1. alpha-bismuth iron oxide: GGA-PBE (remark: not the ground state) volumetric mass density 8.419 g/cc, ⟨d_NN⟩ 2.058 Å, lattice constant a 5.560 Å, lattice parameter c 13.83 Å, mean Fe–neighbor distance (6 nearest neighbors) 2.016 Å [experiment: density 8.4 g/cm³, a = 5.564, c = 13.835 Å (296 K, diffraction)]
2. WTi3Se5S3 in P3m1: rVV10 volumetric mass density 5.331 g/cc, ⟨d_NN⟩ 2.535 Å, lattice constant a 3.419 Å, lattice parameter c 25.18 Å, mean S–neighbor distance (3 nearest neighbors) 2.477 Å